Computed values

## Na₃Pa₂TaN₆ in C2/m
r2SCAN meta-GGA results
r2SCAN Eg w/o SOC: 1.85 eV

## YCuTe₂ in P2/m
r2SCAN meta-GGA results
r2SCAN Eg w/o SOC: 0.36 eV
lab value: YCuTe2 (low-temperature trigonal, P-3m1): band gap 0.6 eV (ceramic)

## gallium antimonate in Cmmm
r2SCAN meta-GGA results
r2SCAN Eg w/o SOC: 1.93 eV

## RbRhF₄ in C2/c
r2SCAN meta-GGA results
r2SCAN Eg w/o SOC: 1.27 eV

## stannite Cu₂BeSnS₄
r2SCAN meta-GGA results
r2SCAN Eg w/o SOC: 0.34 eV

## MgHg₂Te₃ in Cmc2₁
r2SCAN meta-GGA results
r2SCAN Eg w/o SOC: 0.78 eV

## C₁₂H₂₀N₂O₅ in P1̄
r2SCAN meta-GGA results
r2SCAN Eg w/o SOC: 1.68 eV

## Bi₂AlS₄Cl in C2/m
r2SCAN meta-GGA results
r2SCAN Eg w/o SOC: 2.14 eV

## CsAg₃Se₂ in P3̄m1
r2SCAN meta-GGA results
r2SCAN Eg w/o SOC: 2.11 eV

## RbPbAs in P6₃mc
r2SCAN meta-GGA results
r2SCAN Eg w/o SOC: 0.58 eV

## K₃Na₂TlBr₆ in C2/m
r2SCAN meta-GGA results
r2SCAN Eg w/o SOC: 4.14 eV

## KAcTe₂ in R3̄m
r2SCAN meta-GGA results
r2SCAN Eg w/o SOC: 2.20 eV

## potassium pentafluorobismuthate(III) in Pnma
r2SCAN meta-GGA results
r2SCAN Eg w/o SOC: 5.29 eV

## RbLiBeH4 in P21/m
r2SCAN meta-GGA results
r2SCAN Eg w/o SOC: 5.46 eV

## LaSb₃Se₆ in P2₁/m
r2SCAN meta-GGA results
r2SCAN Eg w/o SOC: 0.91 eV

## stannous sulfate in P2₁/c
r2SCAN meta-GGA results
r2SCAN Eg w/o SOC: 4.74 eV

## KCa₄(BO₃)₃ in Ama2
r2SCAN meta-GGA results
r2SCAN Eg w/o SOC: 5.42 eV

## Rb₂K₃AgBr₆ in C2/m
r2SCAN meta-GGA results
r2SCAN Eg w/o SOC: 3.49 eV

## Ba₂Ge in Pnma
r2SCAN meta-GGA results
r2SCAN Eg w/o SOC: 0.19 eV

## NaNiIO6 in P312
r2SCAN meta-GGA results
r2SCAN Eg w/o SOC: 1.75 eV

## AuAlBr₃Cl in P1
r2SCAN meta-GGA results
r2SCAN Eg w/o SOC: 2.70 eV

## Cs₂BaIn₂Br₆ in C2/m
r2SCAN meta-GGA results
r2SCAN Eg w/o SOC: 2.92 eV

## BiCuP2Se6 in P-31c
r2SCAN meta-GGA results
r2SCAN Eg w/o SOC: 0.97 eV
lab value: band gap 1.2 eV (powder, 295 K, diffuse reflectance)

## calcium magnesium metasilicate in C2/c
r2SCAN meta-GGA results
r2SCAN Eg w/o SOC: 5.37 eV

## Rb₂Mg₂BiAs in P4mm
r2SCAN meta-GGA results
r2SCAN Eg w/o SOC: 1.07 eV

## Na₂PtH₆ in Fm3̄m
r2SCAN meta-GGA results
r2SCAN Eg w/o SOC: 3.98 eV

## Ca₆Sn₂NF in Fm3̄m
r2SCAN meta-GGA results
r2SCAN Eg w/o SOC: 0.38 eV

## Ca4ZrTi3Si4O20 in P-1
r2SCAN meta-GGA results
r2SCAN Eg w/o SOC: 3.45 eV

## Rb₄Zr₃Te₁₆ in C2/c
r2SCAN meta-GGA results
r2SCAN Eg w/o SOC: 1.15 eV

## Ca₂PbSe₃ in Immm
r2SCAN meta-GGA results
r2SCAN Eg w/o SOC: 2.29 eV

## C8H6BrNS2 in P21
r2SCAN meta-GGA results
r2SCAN Eg w/o SOC: 3.07 eV

## NaTlAc2Te4 in P2/m
r2SCAN meta-GGA results
r2SCAN Eg w/o SOC: 1.55 eV